Calculated properties

crystal, space group, system, method, result, expt.
Ag₂GeSTe₂, "Cmc2₁, #36", +0.8% uniaxial strain along [100], DFT-LDA, computed bandgap energy 0.00 eV, -
VF₄ (vanadium tetrafluoride), "P2₁/c, #14", spins ferromagnetic, rev-vdW-DF2, mean atomic volume 12.5 Å3/atom, VF4 (P21/c): volume = 12.83 Å³/atom (diffraction)